Calculated properties

## tetragonal CsPbI₃
GW (G0W0 from PBE) results
computed band gap: 2.09 eV

## Na3CoO3 in I-43m
PBE results
largest spin moment on one atom: 2.669 μB

## NaRhPtBi in F4̄3m, cubic
MACE-MPA-0 (machine-learned potential) results
lowest optical phonon at the zone centre (negative if imaginary): 80.22 cm⁻¹

## CsRbPbCl₆ in F4̄3m, cubic
rSCAN results
mean electron mass: 0.45 electron masses

## CoAu₂Cu in C2/m, monoclinic
r²SCAN results
net moment: 0.50 μB per atom

## HfMn6Sn6 in P6/mmm
PBEsol results
lattice constant a: 5.315 Å
lattice constant c: 8.813 Å
density: 9.398 g/cm³
mean distance to the nearest neighbour: 2.699 Å
experimental value: a = 5.449, c = 8.977 Å (300 K, neutron powder diffraction)

## ordered Ga₀.₅Al₀.₅N in P3m1, trigonal
optB88-vdW results
energy of formation: -1.13 eV per atom

## SnZnSSe in Pmc2₁, orthorhombic
MACE-MPA-0 (machine-learned potential) results
remark: doubtful: it includes the strain energy of another functional's geometry
energy of formation: -0.46 eV per atom

## Hf₂Si₂PI in P4mm, tetragonal, uniaxial strain ε = -1% along [001]
SevenNet-0 (machine-learned potential) results
remark: doubtful: it relaxed to a cell whose proportions differ from the given one's by over 8%
volume: 20.5 Å³ per atom

## Zn₂HgSTe₂ in P3m1, trigonal
Stillinger-Weber (force field) results
elastic constant C44: 20.52 GPa
Poisson's ratio (Hill average): 0.350
longitudinal speed of sound in a polycrystal: 3.906 km/s
transverse speed of sound in a polycrystal: 1.878 km/s
elastic Debye temperature: 210.2 K

## BeSc2P2Se in P-6m2
r²SCAN results
remark: without LO-TO splitting
top optical phonon: 922 cm⁻¹

## ordered CuIn₀.₅Ga₀.₅Se₂ in I4̄, tetragonal
PBE results
volume: 24.1 Å³ per atom

## In2TeSe in P4/mmm, at 1.5 GPa
r²SCAN results
remark: doubtful: the k-mesh, or the interpolation on it, may be too coarse
density of states within about 0.2 eV of the Fermi level: 0.456 states/eV per atom
mean Fermi velocity: 7.066 10⁵ m/s

## CaNdCrO4 in C2/m
PBE+U results
volume: 13.0 Å³ per atom

## BaLaCo₂O₆ in P4/mmm, tetragonal, collinear AFM, moments changing sign from one (001) plane to the next
r²SCAN results
remark: doubtful: it includes the strain energy of another functional's geometry
energy relative to the ferromagnetic start: 165.2 meV per Co atom

## K₃PS₄ in I4̄2m, tetragonal
PBE results
mean electron mass: 0.51 electron masses